Simulation summary

We ran rSCAN on ordered ZnGeSb₁.₅P₀.₅ [C2, monoclinic] (remark: doubtful: it includes the strain energy of another functional's geometry) and found that its formation energy per atom is -0.08 eV per atom.
When Li₄Cu₃ [I4/mmm, tetragonal] is calculated with r2SCAN meta-GGA, the formation energy per atom is 0.04 eV per atom.
When Ag₉Cu [P4/m, tetragonal] (biaxial ε∥ = -3%, (100) plane) is calculated with PET-OMAD-S (machine-learned potential), the strain energy per atom is 12.59 meV atom⁻¹ and the mean in-plane stress (negative in compression) is -4.057 GPa.
We ran r2SCAN meta-GGA on ordered Ge₀.₅Sn₀.₅Te [P4/mmm, tetragonal] and found that its modulus of rigidity (Hill average) is 35.93 GPa, its Young's modulus E in the Hill approximation is 86.16 GPa, its elastic stiffness constant C11 is 92.56 GPa, its elastic stiffness constant C12 is 48.28 GPa, its elastic stiffness constant C13 is 1.54 GPa and its elastic stiffness constant C33 is 141.7 GPa.
When GaAl2N2As [P3m1] is calculated with r2SCAN meta-GGA, the volume per atom is 13.9 Å³ per atom.
We ran r2SCANh on Cd₂Zn₄SSe₅ [Cm, monoclinic] and found that its theoretical energy gap is 2.05 eV.
When KHg₂F₅ [Immm, orthorhombic] is calculated with PBEsol+D3, the theoretical minimum direct energy gap is 2.031 eV.
When C₆H₅BrN₂ [P1̄, triclinic] (under 1 GPa) is calculated with rVV10 (remark: doubtful), the harmonic mean of the directional hole effective masses is 2.869 m₀.
When MgRh4Al3 [Cmmm] is calculated with rSCAN, the N(E) within ~0.2 eV of EF is 0.172 states/eV per atom.
When Pb4GeSi7 [P3m1] (at 4 GPa) is calculated with DFT (PBEsol), the N(E) within ~0.4 eV of EF is 0.429 states/eV per atom.
When Sn [P6₃/mmc, hexagonal] is calculated with optB88-vdW, the volume per atom is 37.5 Å³ per atom. In experiments on Sn (I41/amd), the volume is 27.06 Å³/atom (298 K, diffraction).
We ran DFT-LDA on InCuBi₂O₂S₂ [P4̄m2, tetragonal] and found that its N(E) within ~0.2 eV of EF is 0.281 states/eV per atom.
When HfTiPtS6 [P3m1] is calculated with HSEsol, the theoretical energy gap is 0.88 eV.
We ran rSCAN on Li₂MoF₆ [P312, trigonal] (biaxial ε∥ = -1%, (0001) plane) and found that its N(E) within ~0.2 eV of EF is 0.852 states/eV per atom, its spin polarisation of the electronic states near the Fermi level is 100 % and its max. atomic spin moment ms is 1.720 Bohr magnetons.
We ran DFT (PBEsol) on PtCuAl₆ [P4/mmm, tetragonal] (under 6 GPa) and found that its N(E) within ~0.2 eV of EF is 0.353 states/eV per atom.
We ran PBEsol+D3(BJ) on C₄H₅N₃O₂ [P1, triclinic] (-1.5% uniaxial strain parallel to [100]) and found that its theoretical energy gap is 2.46 eV.
We ran HSE06 hybrid DFT on PbO₂ [Pnma, orthorhombic] (remark: doubtful) and found that its theoretical energy gap is 0.46 eV. When PbO2 (β, P42/mnm) is measured, the optical gap is 1.7 eV.
We ran PET-OMAD-S (machine-learned potential) on Lu₅BiSe₄ [Immm, orthorhombic] and found that its formation energy per atom is -1.34 eV per atom.
We ran DFT (PBEsol) on Nb3VAs4Te4 [C2] and found that its N(E) within ~0.4 eV of EF is 0.733 states/eV per atom, its spin polarisation of the electronic states near the Fermi level is 13.76 % and its max. atomic spin moment ms is 0.823 Bohr magnetons.
When Au₂In₃Sb₂ [Fmm2, orthorhombic] (under 4 GPa) is calculated with DFT (PBEsol), the volume per atom is 21.6 Å³ per atom.
When Ba₂Bi₂O₅ [P2₁/c, monoclinic] (-0.75% uniaxial strain parallel to [010]) is calculated with HSE06 hybrid DFT, the theoretical minimum direct energy gap is 3.016 eV.
We ran DFT (PBEsol) on Pt2Ag [I4/mmm] and found that its volumetric mass density is 17.83 g/cm³, its nearest-neighbor distance averaged over all atoms is 2.745 angstrom, its lattice parameter along the a axis is 2.745 angstrom, its cell length c is 12.31 angstrom and its average distance from the Pt site to its 12 nearest neighbors is 2.788 angstrom.
We ran PET-MAD-S 1.6 (machine-learned potential) on Sn₆Pb₂O [P3̄m1, trigonal] and found that its lowest optical phonon frequency at Γ (imaginary shown as negative) is -244.9 1/cm.
When Fe₅CoZn₂ [Pbam, orthorhombic] is calculated with PBEsol+DMFT, the theoretical energy gap is 0.00 eV.
When AgNi₃Cu₂ [P3̄m1, trigonal] is calculated with DFT (PBEsol), the net magnetization is 0.11 μ_B/atom.
We ran r2SCAN+rVV10 on Hf3PtS6Se2 [P3m1] and found that its volumetric mass density is 6.638 g/cm³, its nearest-neighbor distance averaged over all atoms is 2.524 angstrom, its lattice parameter along the a axis is 3.638 angstrom, its cell length c is 23.60 angstrom and its average distance from the Hf site to its 6 nearest neighbors is 2.557 angstrom.
We ran PBEsol+DMFT on BaNi₂Ge [P6₃/mmc, hexagonal] and found that its maximum PM-phase persistent d-shell moment is 0.070 Bohr magnetons, its highest instantaneous on-site magnetic moment of the d electrons is 0.949 Bohr magnetons and its ratio of the quasiparticle effective mass to the band mass is 1.266.
When NbVReMoB4 [Amm2] (+1% biaxial strain in the (100) plane) is calculated with LAK, the N(E) within ~0.4 eV of EF is 0.412 states/eV per atom.
We ran DFT (PBEsol) on LiCd₂ScTe₄ [I4̄2m, tetragonal] and found that its volume per atom is 33.3 Å³ per atom.
We ran HSE06+BSE on Ba₃PbO₄ [Cmmm, orthorhombic] and found that its 589 nm refractive index with excitonic contributions included is 2.462.
When PbCdSTe [R3m, rhombohedral] is calculated with HSE06 hybrid DFT, the lattice parameter along the a axis is 4.251 angstrom, the cell length c is 41.52 angstrom, the volumetric mass density is 7.348 g/cm³, the nearest-neighbor distance averaged over all atoms is 2.947 angstrom, the distance from cadmium to the closest atom in its first coordination shell is 2.809 angstrom and the maximum first-shell Cd–neighbour separation r_max is 3.046 angstrom.
When SnS₂ [Fd3̄m, cubic] (under 2 GPa) is calculated with GLLB-SC, the electron band mass is 0.42 m₀.